DFT results

EuAlGe (space group P6̄m2)
functional: DFT (r2SCAN)
wavenumber of the lowest-lying optical phonon at the Brillouin zone centre (negative if imaginary): 64.58 cm-1

WTiO₄ (space group Cmmm), +2.4% shear, axes [100] and [001]
functional: vdW-DF-C09
DOS near EF (about ±0.2 eV): 0.587 states/eV per atom
ΔE vs. the undeformed cell: 2.372 meV per atom
shear component of the stress tensor: 2.911 GPa

cubic VFeSb
functional: DFT (r2SCAN)
wavenumber of the lowest-lying optical phonon at the Brillouin zone centre (negative if imaginary): 226.8 cm-1

Sn5Si7 (space group Cm), +1% biaxial strain in the (001) plane
functional: GFN1-xTB (tight binding)
cell volume per atom: 26 Å³ per atom

InSb (space group Cmcm)
functional: optB88-vdW
cell volume per atom: 30 Å³ per atom
experiment: InSb (F-43m): volume = 33.85 Å³/atom (diffraction)

InGaS2 (space group R3m), +1% biaxial strain in the (0001) plane
functional: r2SCAN+D4
conduction-band effective mass: 0.18 m_0

AuAgI₂ (space group R3m)
functional: DFT (PBEsol)
density ρ: 6.942 g/cm^3
nearest-neighbor distance averaged over all atoms: 2.784 Å
cell parameter a: 4.566 Å
length of lattice vector c: 22.20 Å
average Ag-site bond length (4 nearest neighbors): 2.799 Å

Th₂SbN₂ (space group I4/mmm), biaxially strained by -3% in the (001) plane
functional: DFT (PBEsol)
remark: without LO-TO splitting
top zone-centre optical mode: 598 cm-1

Cr2In (space group I4/mmm), +3.6% shear strain between [100] and [001]
functional: PET-MAD-S 1.6 (machine-learned potential)
ΔE vs. the undeformed cell: 2.557 meV per atom
shear component of the stress tensor: 1.800 GPa

TaVNb₂O₁₀ (space group Cm)
functional: DFT (r2SCAN)
cell volume per atom: 13 Å³ per atom

MnPbF6 (space group P4/mmm)
functional: LDA+U
DOS near EF (about ±0.2 eV): 0.138 states/eV per atom
spin polarization near the Fermi level: 36.47 %
largest local spin magnetic moment μ_spin: 3.809 Bohr magnetons

Y2RhZn (space group P4/mmm)
functional: MACE-MPA-0 (machine-learned potential)
wavenumber of the lowest-lying optical phonon at the Brillouin zone centre (negative if imaginary): 80.72 cm-1

Ti₂Sn₂S₇Se (space group P3m1)
functional: PBE+D3(BJ)
E_f: -0.9 eV atom⁻¹

ZnCdGeSiO6 (space group R3)
functional: PBE0@PBE
theoretical E_gap: 5.0 eV

Fe (space group I4/mmm), +1.6% axial strain in the [100] direction
functional: DFT-LDA
DOS near EF (about ±0.4 eV): 1.355 states/eV per atom
largest local spin magnetic moment μ_spin: 1.388 Bohr magnetons
ΔE vs. the undeformed cell: 5.109 meV per atom
longitudinal stress in uniaxial tension (+) or compression (−): 8.347 GPa
experiment: unstrained Fe (γ (fcc)): ordered moment = 0.7 μB (for Fe, precipitates in fcc copper, 1.5-4.6 K, neutron diffraction)

In₃ScAl₂N₆ (space group P31m), -2.4% strain along [112̄0], no Poisson relaxation
functional: DFT (PBE)
conduction-band effective mass: 0.20 m_0

InMo (space group Pm-3m)
functional: DFT (PBE)
DOS(EF): 0.957 states/eV per atom
Fermi-surface average of vF: 4.868 10⁵ m/s

ordered Al₀.₅Ga₀.₅As (space group P3m1)
functional: DFT (PBEsol)
remark: without LO-TO splitting
top zone-centre optical mode: 355 cm-1

HfVSiGe (space group Pmm2), +3.6% biaxial strain in the (001) plane, other dimensions held
functional: PET-MAD-S 1.6 (machine-learned potential)
remark: doubtful: it relaxed to a cell whose proportions differ from the given one's by over 8%
ΔE vs. the undeformed cell: 36.91 meV per atom
average in-plane normal stress (+ tensile, − compressive): 9.580 GPa

HfSi₂ (space group P6/mmm)
functional: DFT (r2SCAN)
E_f: -0.1 eV atom⁻¹

CuNiSn₂ (space group P3̄m1)
functional: DFT (PBE)
cell volume per atom: 18 Å³ per atom

ordered Mg₀.₅Zn₀.₅F₂ (space group Cmmm), +0.8% axial strain in the [010] direction
functional: DFT-LDA
remark: without LO-TO splitting
top zone-centre optical mode: 531 cm-1

PdRuOs₄ (space group Cmme)
functional: MACE-MPA-0 (machine-learned potential)
cell volume per atom: 15 Å³ per atom

AlTaO4 (space group I-4m2), -1% biaxial strain in the (001) plane
functional: DFT (PBE)
ΔE vs. the undeformed cell: 2.697 meV per atom
average in-plane normal stress (+ tensile, − compressive): -3.484 GPa

Y₂InGaSe₆ (space group P6̄m2)
functional: PET-OMat-S (machine-learned potential)
cell volume per atom: 28 Å³ per atom

ordered SnS₁.₂₅Se₀.₇₅ (space group Pm)
functional: PBE+D3(BJ)
density ρ: 5.084 g/cm^3
nearest-neighbor distance averaged over all atoms: 2.620 Å
cell parameter a: 6.458 Å
unit-cell parameter b: 3.735 Å
length of lattice vector c: 11.81 Å
angle between the a and c axes of the conventional cell: 90.31 deg

Ga₆TeS₂Se₃, sheet
functional: DFT (PBE)
nearest-neighbor distance averaged over all atoms: 2.454 Å
distance between the outermost atomic planes: 5.063 Å
cell parameter a: 6.579 Å
average Ga-site bond length (4 nearest neighbors): 2.482 Å

rutile HfO2 (space group P42/mnm)
functional: LDA (VWN)
theoretical direct band gap: 3.844 eV
experiment: HfO2 (phase not stated): smallest direct gap = 5.9 eV

GeS (space group F4̄3m)
functional: DFT-LDA
remark: doubtful: it includes the strain energy of another functional's geometry
energy difference ΔE vs. the rock salt (B1) structure: 393.8 meV per atom

Hf₃CN (space group R3̄)
functional: DFT (PBEsol)
cell volume per atom: 14 Å³ per atom

Fe₃Pd₄Ni₂Si₃ (space group P3̄m1), with the lattice vectors of Fe₃Co₄Ni₂Si₃
functional: AM05
net spin moment: 0.6 μB/atom

Ti2SeS (space group Pmm2), +1.2% biaxial strain in the (010) plane
functional: DFT-LDA
remark: doubtful
DOS near EF (about ±0.2 eV): 0.202 states/eV per atom